Computed values

crystal  space group  case  theory  result  lab value
cubic CeSn  No. 221  -  DFT-HSE06  theoretical VBM–CBM gap 0.00 eV  -
zircon-type lutetium orthovanadate  -  -  DD-PBE0  theoretical minimum direct energy gap 4.940 eV  band gap = 3.87 eV (luminescence excitation spectra)
monoclinic Y5O7  No. 12  +3% uniaxial strain along [010]  HISS  mean atomic volume 13.7 A^3/atom  -
tetragonal molybdenum monoboride  -  -  optB88-vdW  electronic DOS in a window of about ±0.2 eV centered on the Fermi energy 0.336 states/eV per atom  -